Calculated properties

Tersoff (force field) gives 4H-germanium (applied [1-100]–[11-20] shear of +5.4%) (remark: without LO-TO splitting) a highest-frequency Γ mode without LO–TO splitting of 340 cm⁻¹. As measured, unstrained Ge (diamond type, Fd-3m) has a highest zone-centre phonon of 301 cm⁻¹ (Raman scattering). LDA gives ordered AlSe0.5S0.5 (space group P-6m2) an electron effective mass m* of 0.48 m0. MACE-MPA-0 (machine-learned potential) gives O3-NaScO2 a volume per atom of 12.1 Å3/atom. Experimentally, it has a volume of 11.77 Å³/atom (diffraction). PET-OMat-S+D3(BJ) (machine-learned potential) predicts that ordered ZnS0.5Se0.5 (space group Pmc21) has an E_form of -0.76 eV atom⁻¹. r2SCAN+D3(BJ) gives KGeI3 (space group Pm-3m) an E_form of -1.02 eV atom⁻¹. rev-vdW-DF2+U predicts that BaMnSb2 (space group I-4m2) (at 8 GPa) has a calculated E_gap of 0.00 eV. revPBE+D3(BJ) predicts that Se (space group Pm-3m) has a volume per atom of 21.3 Å3/atom. As measured, Se (P21/c) has a volume of 30.13 Å³/atom (diffraction). PBE gives TiSiC2 (space group P3m1) (biaxially strained by +3.6% in the (0001) plane) a total (electronic + ionic) dielectric constant of 19.4. PBE+D3(BJ) predicts that ZrMo3Se3Te5 (space group Pm) has a lattice parameter along the a axis of 6.391 Å, a unit-cell edge length b of 3.362 Å, a cell parameter along the c axis of 13.05 Å, a density ρ of 7.476 g/cc, a mean nearest-neighbour (NN) spacing of 2.647 Å and a conventional unit cell angle β of 96.41 degrees. PBEsol gives Ti5CN4 (space group I4/m) a volume per atom of 9.4 Å3/atom. PBE+D3(BJ) gives LiOH (lithium hydroxide) (space group P4/nmm) (biaxially strained by +2% in the (001) plane) a volume per atom of 8.4 Å3/atom. As measured, unstrained LiOH (P4/nmm) has a volume of 9.08 Å³/atom (diffraction). PBEsol predicts that AsSe (arsenic monoselenide) (space group Fm-3m) has a calculated E_gap of 0.00 eV. Measurements on AsSe (amorphous) find an optical gap of 2.0 eV (approximate).